Simulation summary

r²SCAN+rVV10 predicts that InPS4 (#82) has a volume of 24 Å³/atom. When it is measured, the volume is 23.87 Å³/atom (diffraction). DFT (r2SCAN) gives Sr2TaN3 (#15) a calculated least direct gap of 2.93 eV. DFT (r2SCAN) predicts that Y3CHSe2 (#194) has a calculated least direct gap of 0.81 eV. DFT (PBE) gives Be2(BO3)F (#167) a density of 2.18 g/cm³ and a cohesive energy of 6.27 eV/atom.